Calculated properties

crystal	space group	case	theory	calculated band gap E_g [eV]	measured
(11-20) Al2BP2As surface	P3m1	9.2 Å slab	r²SCAN	0.82	-
(010) ZnSnO3 surface	Pnc2	7.8 Å slab	HSE	2.63	bulk ZnSnO3 (R-3): band gap = 3.7 eV (powder, optical absorption)
NiAs-type NbS	P63/mmc	(10-10) surface, 11.3 Å film	HSE	0.00	-
Mn6AlGa2B6	C2/m	-	r²SCAN	0.00	-
Ca2Ag3AuGe2S8	P2	-	BLYP	0.89	-
YHBrI	P-3m1	free-standing 2D crystal, N = 2 layers	r²SCAN+D3(BJ)	3.66	-
(110) IrCuAl2 surface	Cmme	6.4 Å slab	r²SCAN	0.00	-
Ta2NbCN2	P3m1	-	r²SCAN+SOC	0.00	-